First-principles data

1. VNbAs2Br2 (space group Cm), sheet, 1 layer: PBE+D3(BJ) magnetic moment 0.18 μB/atom
2. (100) BiLaOSe2 surface (space group P4/nmm), thickness t = 8.2 Å: GGA-PBEsol ionization potential 4.96 eV
3. In3GaTe4 (space group I-42m), (100) surface, 4.1 Å film: DFT-LDA electron affinity 4.68 eV
4. InGaNAs (space group P3m1): r²SCAN density of states within about 0.2 eV of the Fermi level 0.084 states/eV per atom
5. manganese bismuth (MnBi), (10-10)-oriented slab, thickness ≈ 11 Å, As substituted for the outermost Bi: GGA-PBEsol density of states within about 0.2 eV of the Fermi level 0.478 states/eV per atom, spin polarisation near the Fermi level -5.77 %, largest spin moment on one atom 3.572 μB
6. (110) inverse Heusler CoMn2Si surface, thickness t = 4.0 Å: DFT-LDA density of states within about 0.2 eV of the Fermi level 0.778 states/eV per atom, spin polarisation near the Fermi level -37.67 %, largest spin moment on one atom 4.106 μB
7. Sr2Cu2SiGe (space group Pmm2): revPBE+D3(BJ) density of states within about 0.4 eV of the Fermi level 0.528 states/eV per atom
8. WSSe (space group Cm), atomically thin sheet, thickness 1 layer: r²SCAN+rVV10 (remark: doubtful) electron affinity 3.77 eV
9. (11-20) ordered PbTe0.5S0.5 surface (space group R-3m), thickness t = 4.4 Å: GGA-PBE surface energy 0.16 J/m2
10. LaCeTe6 (space group Amm2), atomically thin sheet, thickness of 2 layers: PBE+D3(BJ) mean distance to the nearest neighbour 3.164 Å, height between the outermost atoms 21.89 Å, mean spacing of the layers 12.70 Å
11. SiGeC4N8 (space group P-43m): r²SCAN (remark: doubtful) electron effective mass 1.13 m_e
12. ordered Sn0.25Si0.25Ge0.5 (space group P3m1), neutral point defect V_Ge (site 6 of 6), cell size N_atoms = 36: GGA-PBE (remark: doubtful) net spin moment of the cell 0.218 μB, largest spin moment on one atom 0.022 μB
13. PtSSe (space group P21/m): rev-vdW-DF2 formation energy -0.42 eV/atom
14. sodium thioarsenate (Na3AsS4) (space group P-42_1c), (001) surface, thickness t = 18.0 Å: HSE06@PBE calculated band gap 2.72 eV
15. Sn2PbSeTe2 (space group P3m1), (11-20) surface, 6.6 Å film: HSE06@PBE ionization potential 4.56 eV
16. Ba2HgZnO4 (space group P4/mmm), neutral Hg vacancy, under +2% of biaxial strain in the (001) plane (on the ordered crystal's own axes), 32-atom cell, from the pure elements: MACE-MPA-0 (machine-learned potential) formation energy 1.44 eV
17. TiO2 (space group Pnma), (001) surface, 18.0 Å film: TPSS ionization potential 6.59 eV [observed: TiO2 (P42/mnm): ionisation energy 7.36 eV (single crystal, (001) face, photoelectron spectroscopy)]
18. TiAu4 (space group I4/m), (001) surface, 7.9 Å film: WC (remark: doubtful: it includes the strain energy of another functional's geometry) surface energy 1.67 J/m2
19. NiSi (space group Pmmn), (010) surface, 4.9 Å film: GGA-PBEsol density of states at the Fermi level 0.490 states/eV per atom
20. tin dioxide (SnO2) (space group P4_2/nmc), neutral point defect F_i, 24-atom supercell, Sn-rich conditions: GGA-PBE formation energy 1.31 eV
21. (0001) 2H-silver surface, thickness t = 4.7 Å: GGA-PBEsol (remark: doubtful: the k-mesh, or the interpolation on it, may be too coarse) work function 4.79 eV [observed: Ag (fcc (A1), Fm-3m): work function 4.5 eV]
22. (11-20) ordered SnSe0.5Te0.5 surface (space group R-3m), thickness t = 4.3 Å: DFT-LDA ionization potential 5.04 eV
23. norsethite MgBaC2O6 (space group R-3m): GGA-PBE volume 12.6 Å³/atom [observed: volume 12.21 Å³/atom (diffraction)]
24. lutetium oxyfluoride (LuOF) (space group R-3m), (0001) surface, thickness t = 6.2 Å: DFT-LDA calculated smallest direct gap 4.906 eV
25. Nb2ZrHf2S10 (space group Cm), atomically thin sheet, thickness of 2 layers: r²SCAN+D3(BJ) work function 5.80 eV
26. Lu2Y2S3O3 (space group C2): r²SCAN (remark: doubtful) hole mass (harmonic mean over directions) 1.111 m_e
27. Al3BN4 (space group P-43m): MACE-MPA-0 (machine-learned potential) highest zone-centre vibration of the computed cell 748.1 cm⁻¹, energy of mixing from BN and AlN in the F-43m structure 225.3 meV/atom
28. (001) rocksalt aluminum nitride surface, thickness t = 8.1 Å: GGA-PBEsol surface energy 1.55 J/m2
29. TiTaSi2 (space group Immm), Al substituting for Si, under +1% of biaxial strain in the (010) plane (on the ordered crystal's own axes), 1 in 16: GGA-PBEsol (remark: doubtful: it includes the strain energy of another functional's geometry) substitution energy 0.37 eV
30. (0001) C40 chromium disilicide surface, thickness t = 10.5 Å: rSCAN work function 4.26 eV [observed: CrSi2 (P6222): work function 3.9 eV (approximate mid-value of reported values)]
31. (001) ordered Si0.5Ge0.5 surface (space group Pnma), H-terminated 6.8 Å slab: MACE-MPA-0 (machine-learned potential) surface energy relative to the bulk and H2 molecules 0.128 J/m²
32. In2AlScO6 (space group Cm): MACE-MPA-0 (machine-learned potential) (remark: doubtful: the cell and its end members may not have kept one structure) energy of mixing from ScAl3O6 and ScIn3O6 in the Cm structure 51.79 meV/atom